Calculations on intermetallic LaPdGa3 (I4mm, No. 107) with MACE-MPA-0 (machine-learned potential) yield a lowest zone-center optical phonon frequency (negative if imaginary) of 70.12 1/cm.
With HSE06, we obtain for CaCdOTe (P63mc, No. 186) a lowest zone-center optical phonon frequency (negative if imaginary) of 38.86 1/cm.
Calculations on Sn2Ge5C (Cmm2, No. 35) (biaxially strained by -0.8% in the (100) plane) with GGA-PBEsol (remark: without LO-TO splitting) yield a highest optical phonon frequency at Γ of 494 1/cm.
Calculations on CSi3 (R3m, No. 160) with r²SCAN (remark: without LO-TO splitting) yield a highest optical phonon frequency at Γ of 769 1/cm.
Calculations on intermetallic MnCoNiTl (F-43m, No. 216) with PET-OMat-S (machine-learned potential) yield a vL (polycrystal) of 3.977 km s⁻¹, a transverse sound velocity vt of the polycrystalline aggregate of 1.959 km s⁻¹ and a Debye temperature from elastic constants of 270.6 K.
Calculations on silver zinc fluoride (Ag2ZnF4) (I-4, No. 82) with SevenNet-0 (machine-learned potential) (remark: without LO-TO splitting) yield a highest optical phonon frequency at Γ of 432 1/cm.
Calculations on Zr3SeS5 (R3, No. 146) (biaxially strained by -0.5% in the (0001) plane) with HSE06+D3 yield a theoretical Eg of 1.6 eV.
With PET-MAD-S 1.6 (machine-learned potential), we obtain for Pb3SnSTe3 (R3m, No. 160) a second-order elastic constant C44 of 37.51 GPa, a Poisson's ratio (Voigt–Reuss–Hill average) of 0.270, a vL (polycrystal) of 3.122 km s⁻¹, a transverse sound velocity vt of the polycrystalline aggregate of 1.752 km s⁻¹ and a Debye temperature from elastic constants of 182.3 K.
With LDA+U, we obtain for cesium erbium sulfide (CsErS2) (R-3m, No. 166) (biaxially strained by -1.2% in the (0001) plane) a net magnetization of 0.8 μB/atom.
Calculations on Ti3RuPd4 (P4/mmm) with HSE06 yield a formation energy per atom of -0.8 eV per atom.
With rVV10, we obtain for NaCl-type SnSe a mean atomic volume of 29 Å^3/atom. In experiments on SnSe (Fm-3m), the volume is 27.27 Å³/atom (diffraction).
With LDA, we obtain for Ba2BiTaO6 (C2/m) (+1% biaxial strain in the (100) plane) a ΔE vs. the undeformed cell of 2.877 meV atom⁻¹ and an average of the two in-plane principal stresses (tension taken as positive) of 2.965 GPa.